First-principles data

Rb2KAu3Bi2 (R-3m), +3% shear strain between [0001] and [11-20]
functional: DFT (PBEsol)
hole mass (harmonic mean over directions): 0.344 m_e
energy relative to the unstrained cell: 0.699 meV/atom
shear stress: 0.229 GPa

Cs₂RbLaF₆ (Fm3̄m, no. 225)
functional: DFT (PBEsol)
lowest optical phonon at the zone centre (negative if imaginary): -88.99 cm⁻¹
mean electronic relative permittivity: 2.205
long-wavelength refractive index (mean over directions): 1.485
birefringence (extraordinary less ordinary index): 0.000

Re3Se4Te2 (P3m1), at 3 GPa
functional: HSE06+D3(BJ)
theoretical band gap: 0.0 eV

FeCo3Si2 (Cm), Cm order with 53% unlike pairs
functional: DFT (PBEsol)
volume: 10 Å³ per atom

Mg2Pd5P2 (P4/mmm)
functional: DFT (PBEsol)
lowest optical phonon at the zone centre (negative if imaginary): 77.41 cm⁻¹

PbCuSbTe₃ (P2₁/m, no. 11)
functional: r2SCAN meta-GGA
theoretical smallest direct gap: 0.746 eV

cubic antiperovskite Ca₃GeO (Pm3̄m, no. 221), +3% biaxial strain parallel to (001)
functional: DFT (PBEsol)
volume: 21 Å³ per atom
lab value: unstrained Ca3GeO (Pm-3m): volume 21.14 Å³/atom (diffraction)

W₄ReMo₃Sn₄ (Amm2, no. 38), -0.75% biaxial strain parallel to (100)
functional: HSE06 hybrid DFT
volume: 18 Å³ per atom